First-principles data

r2SCAN predicts that the (111) surface of Sr2Ge3 in Cmcm has a surface energy of 0.53 J/m2.

r2SCAN gives Sr$_{3}$Ta$_{2}$O$_{8}$ in R$\bar{3}$m, No. 166 a volume of 15.7 Å³/atom.

r²SCAN with independent particles and HSE06's gap, at long wavelengths predicts that MgZnO$_{2}$ in P3m1, No. 156 has a long-wave birefringence by independent particles of 0.001 and a long-wave refractive index by independent particles of 1.77.

strained cells' levels (r²SCAN, without spin-orbit coupling) predicts that As2TeSe2 in C2/m has an electrons' deformation potential of 4.2 eV.

Boltzmann equation in the hybrid HSE06 gives ScGaO$_{3}$ in P6$_{3}$cm, No. 185 a share of the lattice thermal conductivity that is tunnelling between modes at 300 K by the Boltzmann equation in HSE06 of 7.15 %, a ratio of the best direction's lattice thermal conductivity to the worst's at 300 K by the Boltzmann equation in HSE06 of 1.03, a lattice thermal conductivity in HSE06 at 300 K in the worst direction of 11.75 W/(m K), a mean width of the phonons, as a share of their frequency, at 300 K by the Boltzmann equation in HSE06 of 1.91 % and a mean lattice thermal conductivity at 300 K by the Boltzmann equation in HSE06 of 11.86 W/(m K).

MPB, on r²SCAN+rVV10 with the gap of HSE06 gives Cd$_{2}$GeS$_{4}$ in I$\bar{4}$, No. 82 a least pitch of two waveguides at 1550 nm of 1752 nm.

Boltzmann equation in r²SCAN gives half-Heusler NbFeSb a share of the lattice thermal conductivity that is tunnelling between modes at 300 K by the Boltzmann equation in r2SCAN of 0.44 %, a ratio of the best direction's lattice thermal conductivity to the worst's at 300 K by the Boltzmann equation in r2SCAN of 1.00, a lattice thermal conductivity in its worst direction at 300 K by the Boltzmann equation in r2SCAN of 30.50 W/(m K), a mean width of the phonons, as a share of their frequency, at 300 K by the Boltzmann equation in r2SCAN of 0.48 % and a mean lattice thermal conductivity in r2SCAN at 300 K of 30.5 W/(m K). In the lab, NbFeSb (F-43m) shows a thermal conductivity of 17 W/(m K) (polycrystal, 295 K).

r2SCAN gives the (100) surface of NbCoAs in Pnma a work function of 3.92 eV.